Crystal	Symmetry	System	Method	Remark	Result	expt.
ordered Sr0.5Ca0.5Si2	P-3m1	Cd_Ca center, 1 in 4	r²SCAN	doubtful	substitution energy E_sub 2.48 eV	-
CdI2-type SnSe2	-	-	TASK	-	theoretical widest DOS gap near the Fermi level EF 1.458 eV; theoretical occupied-unoccupied gap 1.458 eV	band gap 1.0 eV (1T layered hexagonal (trigonal), optical absorption)
Ca3Mg2Au3	P-31m	neutral V_Ca center, 48-atom cell	GGA-PBEsol	-	DOS within ~0.4 eV of EF 0.522 states/eV per atom	-
BaPtGa2	R-3m	-	SevenNet-l3i5 (machine-learned potential)	-	lowest zone-centre optic mode frequency (negative when imaginary) 46.43 cm-1	-
EuAl3B4O12	R32	N substituting for O (site 2 of 3), 1 in 24	r²SCAN	-	DOS within ~0.4 eV of EF 0.191 states/eV per atom; spin polarization around the Fermi energy 45.99 %; cell spin magnetic moment 11 μB; highest spin magnetic moment among all atomic sites 6.050 μB	-
ordered Sc0.25Al0.75N	Amm2	neutral O_i center, 64-atom cell	OFR2	-	theoretical widest DOS gap near the Fermi level EF 2.724 eV; theoretical occupied-unoccupied gap 2.724 eV	-
FeNiGa2	P4/mmm	Zn_Ga center, 1 in 16	r²SCAN	-	DOS within ~0.4 eV of EF 0.442 states/eV per atom	-
URh2B2C	Fmmm	-	GGA-PBEsol	-	DOS within ~0.4 eV of EF 1.058 states/eV per atom; spin polarization around the Fermi energy 57.55 %; G_VRH 65.13 GPa; Hill-averaged Young's modulus 179.4 GPa; highest spin magnetic moment among all atomic sites 1.535 μB; νH 0.378	-
Pb2GeBr6	P-31m	neutral Pb_Br center, 27-atom cell, from the pure elements	HSE	doubtful: it includes the strain energy of another functional's geometry	formation energy 3.57 eV	-
ZrPd6Bi	P4/mmm	neutral Bi_Zr center, 32-atom cell, from the pure elements	GGA-PBEsol	-	formation energy 2.71 eV	-
(100) Ba2Sr6Ca surface	C2/m	18.7 Å film	HSEsol	-	WF 2.48 eV	-
La3Pt2Si4	C2/m	-	vdW-DF-cx	-	DOS within ~0.2 eV of EF 0.588 states/eV per atom	-
V3Pd2	I4/mmm	neutral C_i center, 25-atom cell, from the pure elements	r²SCAN+D3(BJ)-ATM	-	formation energy -0.31 eV	-
In2Al	C2/c	Ge_Al center, 1 in 8	HSE	-	DOS within ~0.4 eV of EF 0.374 states/eV per atom	-
MnPt3	P63/mmc	-	HSE	-	DOS within ~0.4 eV of EF 0.469 states/eV per atom; spin polarization around the Fermi energy -9.69 %; highest spin magnetic moment among all atomic sites 4.356 μB	MnPt3 (Cu3Au type, Pm-3m): ordered moment 3.6 μB (for Mn, 77 K, atomically ordered)
Sc2MoO6	P4_2/mnm	-	r²SCAN	-	ΔHf -3.07 eV per atom	-